Calculated properties

PBEsol+DMFT gives Nb4Al3 (No. 139) a max. long-lived d moment (PM state) of 0.126 Bohr magnetons, a largest unscreened (instantaneous) d-shell local moment of 1.748 Bohr magnetons and a quasiparticle mass enhancement 1/Z of 1.098.

MGGAC gives AuBi3O6 (P2/m) a CBM effective mass of 1.08 m_e.

MACE-MPA-0 (machine-learned potential) gives ScV2Ga4 (No. 139) a K0 of 120 GPa.

DFT (PBEsol) predicts that Sr3Ta2O8 (No. 166) has a theoretical min. direct gap of 4.122 eV.

vdW-DF-cx gives LaRu2Zn2C (No. 123) a formation energy from the elements of -0.34 eV atom⁻¹.

DFT-LDA predicts that MgTiIrAl (No. 216) has a cell volume per atom of 14.5 Å3/atom.

DD-RSH-CAM gives Mg8SeTe7 (Fmm2) (-1.5% biaxial strain in the (100) plane) a theoretical band-gap energy of 3.53 eV.

PET-OMAD-S (machine-learned potential) gives HfZr3Ti3Al (No. 156) a GH of 22.98 GPa, a modulus of elasticity (Hill average) of 63.98 GPa, an elastic stiffness coefficient c11 of 125.2 GPa, an elastic stiffness coefficient c12 of 100.3 GPa, an elastic stiffness coefficient c13 of 66.84 GPa and an elastic stiffness coefficient c33 of 169.9 GPa.

DFT (PBEsol) predicts that Ge2SiC2 (C2/m) has a DOS within ~0.2 eV of EF of 0.233 states/eV per atom.

r2SCAN+D3(BJ) gives C4H6Cl10Si4 (No. 2) (P = 8 GPa) a cell volume per atom of 14.0 Å3/atom. When C4H6Cl10Si4 (P-1) at ambient pressure is measured, the volume is 18.94 Å³/atom (293 K, diffraction).

DFT (r2SCAN) predicts that pyrochlore Y2Ru2O7 has a spin polarisation in the vicinity of the Fermi level of -94.22 % and a maximum local spin moment of 1.604 Bohr magnetons. In experiments on Y2Ru2O7 (Fd-3m), the ordered moment is 1.36 μB (cubic pyrochlore, for Ru, neutron powder diffraction).

DFT (PBEsol) predicts that Sc6AsS4 (No. 63) has a DOS within ~0.4 eV of EF of 0.607 states/eV per atom.

DFT (r2SCAN) predicts that Hf3Nb3Pt2 (No. 25) (ε_[010] = -3%, uniaxial) has a theoretical band-gap energy of 0.00 eV.

rev-vdW-DF2 predicts that SiC (No. 44) has a lattice constant a of 2.917 Å, a cell length b of 13.06 Å, a cell parameter along the c axis of 5.677 Å, a volumetric mass density of 2.463 g/cm^3 and an average nearest-neighbor distance ⟨dNN⟩ of 1.723 Å. In the lab, SiC (phase not stated) shows a density of 3.2 g/cm³ (fiber).

PET-OMat-S (machine-learned potential) predicts that FeCoPt2Ni4 (No. 115) has an elastic stiffness coefficient c44 of 119.7 GPa, a Hill-averaged Poisson ratio of 0.180, a vL (polycrystal) of 4.348 km/s, a transverse wave speed cT in a polycrystalline solid of 2.715 km/s and a Debye temperature from elastic wave velocities of 387.0 K.

hybrid DFT (HSE06) predicts that Pb2SnS3 (No. 59) ((001) in-plane biaxial strain of -1%) has a cell volume per atom of 26.2 Å3/atom.

r2SCAN-L gives Co2Ge (No. 189) a magnetic moment per atom of 0.72 μB/atom.

DFT (PBEsol) predicts that AgGaO2 (No. 156) has a hole effective mass mh* harmonically averaged over directions of 2.704 m_e.

hybrid DFT (HSE06) gives ThSnSe3 (P21/m) a theoretical min. direct gap of 1.372 eV.

MACE-MPA-0+D3(BJ) (machine-learned potential) predicts that YGaB2O6 (No. 148) has a cell volume per atom of 10.3 Å3/atom.

hybrid DFT (HSE06) predicts that ordered Cd0.2Hg0.6Mg0.2Se (No. 20) has a theoretical band-gap energy of 0.81 eV.

M06-2X predicts that C14H12O8S4 (P-1) (+3.6% uniaxial strain along [100], other dimensions held) has a theoretical band-gap energy of 4.14 eV.

PET-MAD-S 1.6 (machine-learned potential) gives Sb2Au2Sn (No. 156) (remark: without LO-TO splitting) a highest optical phonon frequency at Γ of 130 cm⁻¹.

DFT (r2SCAN) gives Rh2Cu7 (No. 162) a formation energy from the elements of 0.00 eV atom⁻¹.